GdCuPb (space group P63/mmc, No. 194) by GGA-PBE -> cell volume per atom 24 Å³/atom
In3GaAs3Bi (space group Amm2, No. 38) by r²SCAN+D3(BJ)-ATM -> cell volume per atom 29 Å³/atom
InBTeF4 (space group F-43m, No. 216) by GGA-PBEsol -> cell volume per atom 15 Å³/atom
HfZr2TiS8 (space group P-42m, No. 111) by GGA-PBE -> cell volume per atom 20 Å³/atom
Ge3Si (space group P3m1, No. 156), [1-100] axis strained uniaxially by +1.2% by GFN1-xTB (tight binding) -> cell volume per atom 24 Å³/atom
Cu (space group Im-3m) by MACE-MPA-0 (machine-learned potential) -> cell volume per atom 12 Å³/atom [measured: Cu (Fm-3m): volume = 11.81 Å³/atom (diffraction)]
LiPtVO4 (space group Imma, No. 74) by PBE+U -> cell volume per atom 11 Å³/atom
NaCuO (space group P4/mmm, No. 123) by SevenNet-l3i5 (machine-learned potential) -> cell volume per atom 14 Å³/atom [measured: NaCuO (I4/m): volume = 15.31 Å³/atom (diffraction)]
LiAsSe2 (space group C2/m, No. 12), relaxed from P-1 by PBE+D3 -> cell volume per atom 21 Å³/atom [measured: LiAsSe2 (Cc): volume = 21.74 Å³/atom (100 K, diffraction)]
CdZnSe2 (space group R3m, No. 160), +3% biaxial strain parallel to (0001) by Stillinger-Weber (force field) -> cell volume per atom 26 Å³/atom
TaSiC2 (space group R3m) by PET-OMAD-S (machine-learned potential) -> cell volume per atom 12 Å³/atom
Nd3Ni6Al2 (space group Im-3m, No. 229) by GGA-PBE -> cell volume per atom 17 Å³/atom
GaAl2As3 (space group Imm2, No. 44) by GGA-PBEsol -> cell volume per atom 23 Å³/atom
WTiV2O8 (space group P2/m, No. 10), P = 8 GPa by GGA-PBE -> cell volume per atom 10 Å³/atom
CoNi2Ge6 (space group I4/mmm, No. 139), +0.5% biaxial strain parallel to (001) by MACE-MPA-0 (machine-learned potential) -> cell volume per atom 16 Å³/atom
Na3Hg (space group Fm-3m, No. 225), P = 3 GPa by PET-OMat-S (machine-learned potential) -> cell volume per atom 25 Å³/atom
Sc3InN4 (space group Pm-3m, No. 221) by r²SCAN -> cell volume per atom 12 Å³/atom
Y3CH5 (space group P-62m, No. 189) by AM05 -> cell volume per atom 12 Å³/atom
Ta2Nb3C2N3 (space group Amm2, No. 38), +2% biaxial strain parallel to (001) by PET-MAD-S 1.6 (machine-learned potential) -> cell volume per atom 11 Å³/atom
zinc-blende silver chloride by PET-OMAD-S (machine-learned potential) -> cell volume per atom 26 Å³/atom [measured: AgCl (Fm-3m): volume = 21.33 Å³/atom (diffraction)]
AlZrN2 (space group P-3m1, No. 164) by PET-OMat-S (machine-learned potential) -> cell volume per atom 11 Å³/atom
ZrTiS4 (space group P-4m2, No. 115) by GGA-PBE -> cell volume per atom 20 Å³/atom
Cu2ZnO4 (space group I41/amd, No. 141), +1% biaxial strain parallel to (110) by GGA-PBE -> cell volume per atom 12 Å³/atom
Sn7Ge2Si7 (space group P3m1, No. 156) by GGA-PBEsol -> cell volume per atom 26 Å³/atom